crystal & symmetry & system & functional & remark & result & lab value \\
\hline
VNb2CN2 & P-6m2 & on the lattice of TaNb2CN2 & PBE & - & DOS within ~0.2 eV of E$_{F}$ 0.487 states/eV per atom & - \\
In$_{2}$RuLi & #225 & - & r2SCAN & - & DOS within ~0.2 eV of E$_{F}$ 0.472 states/eV per atom; mean Fermi speed 6.772 10⁵ m/s & - \\
Zn$_{2}$CaSb$_{2}$ & #164 & - & LDA & - & DOS within ~0.2 eV of E$_{F}$ 0.047 states/eV per atom & - \\
C54-TiSi$_{2}$ & - & -1.5% uniaxial strain along [010] & PBE & - & DOS within ~0.2 eV of E$_{F}$ 0.370 states/eV per atom; strain energy per atom 3.317 meV per atom; σ$_{uniaxial}$ (tensile > 0) -4.946 GPa & - \\
Cu & - & -2.4% biaxial strain in the (001) plane & WC & - & DOS within ~0.2 eV of E$_{F}$ 0.295 states/eV per atom; mean Fermi speed 10.94 10⁵ m/s; orientationally averaged unscreened plasma frequency 9.156 eV; intraband plasma energy for polarisation parallel to the basal plane 9.137 eV; free-carrier plasma energy in the c direction 9.196 eV; direction-averaged ρλ 6.438 10⁻¹⁶ Ω m² & unstrained Cu (Fm-3m): plasma energy 8.4 eV (300 K, infrared Drude fit), plasma energy 8.8 eV (Drude fit to optical data), plasma energy 8.76 eV (Drude fit to optical data) \\
Mo & - & +3% shear strain between [001] and [110] & PBEsol & - & DOS within ~0.2 eV of E$_{F}$ 0.621 states/eV per atom; mean Fermi speed 7.978 10⁵ m/s; orientationally averaged unscreened plasma frequency 8.806 eV; direction-averaged ρλ 5.895 10⁻¹⁶ Ω m²; tangential stress 3.454 GPa & Mo (Im-3m): product of resistivity and mean free path 7.7 10⁻¹⁶ Ω m² (film, 295 K, by Fuchs' model, Fuchs-Sondheimer fit of resistivity against thickness); unstrained Mo (Im-3m): plasma energy 7.46 eV (by Drude fit to optical constants) \\
Pt$_{5}$La & #191 & - & r2SCAN & - & DOS within ~0.2 eV of E$_{F}$ 0.689 states/eV per atom & - \\
YAs & #225 & on the lattice of YSb & r2SCAN & - & DOS within ~0.2 eV of E$_{F}$ 0.035 states/eV per atom & - \\
Cu$_{2}$PtNi & #139 & - & PBE & doubtful & DOS within ~0.2 eV of E$_{F}$ 1.081 states/eV per atom & - \\
ε-ZrH$_{2}$ & #139 & - & PBEsol & - & DOS within ~0.2 eV of E$_{F}$ 0.198 states/eV per atom; mean Fermi speed 4.430 10⁵ m/s; orientationally averaged unscreened plasma frequency 3.754 eV; intraband plasma energy for polarisation parallel to the basal plane 3.687 eV; free-carrier plasma energy in the c direction 3.884 eV; direction-averaged ρλ 19.12 10⁻¹⁶ Ω m² & - \\
SnAuLi$_{2}$ & #216 & at 8 GPa & WC & - & DOS within ~0.2 eV of E$_{F}$ 0.229 states/eV per atom; mean Fermi speed 11.19 10⁵ m/s & - \\
AgIn & P-6m2 & - & r2SCAN & - & DOS within ~0.2 eV of E$_{F}$ 0.261 states/eV per atom; mean Fermi speed 12.17 10⁵ m/s; orientationally averaged unscreened plasma frequency 7.572 eV; intraband plasma energy for polarisation parallel to the basal plane 7.645 eV; free-carrier plasma energy in the c direction 7.424 eV; direction-averaged ρλ 11.50 10⁻¹⁶ Ω m² & - \\
Au$_{2}$Ag & #140 & - & PBEsol & - & DOS within ~0.2 eV of E$_{F}$ 0.304 states/eV per atom & - \\
Al$_{2}$Ni & #164 & - & RPBE & - & DOS within ~0.2 eV of E$_{F}$ 0.430 states/eV per atom; mean Fermi speed 5.714 10⁵ m/s & - \\
CsCl-type ZnSc & - & - & rSCAN & - & DOS within ~0.2 eV of E$_{F}$ 0.741 states/eV per atom; mean Fermi speed 4.295 10⁵ m/s & - \\
Pd$_{5}$Sr & #191 & - & WC & - & DOS within ~0.2 eV of E$_{F}$ 0.895 states/eV per atom & - \\